[CAM-B3LYP] copper indium telluride (CuInTe2) (#43): calculated band gap = 3.41 eV [expt.: CuInTe2 (I-42d): band gap = 0.96 eV]